Calculated properties

We ran GGA-PBE on a two-dimensional (2D) nanosheet of WSSe (+1% biaxial strain in its plane) (remark: without LO-TO splitting) and found that its highest phonon wavenumber at q = 0 (without LO–TO splitting) is 398 cm-1.

When TaPt3 [Pm-3m] is calculated with GGA-PBEsol, the frequency of the lowest Γ-point optical mode (negative values denote imaginary frequencies) is 104.1 cm-1.

When rock-salt titanium mononitride [Fm-3m] (+3% biaxial strain in the (110) plane) is calculated with MEAM (force field), the cell volume per atom is 10 Å³/atom. As measured, unstrained TiN (Fm-3m) has a volume of 9.51 Å³/atom (diffraction).

We ran GGA-PBEsol on chalcopyrite zinc silicon diarsenide (-2% biaxial strain in the (100) plane) (remark: doubtful) and found that its out-of-plane strain ε_⊥ for the (100) orientation is 1.942 %.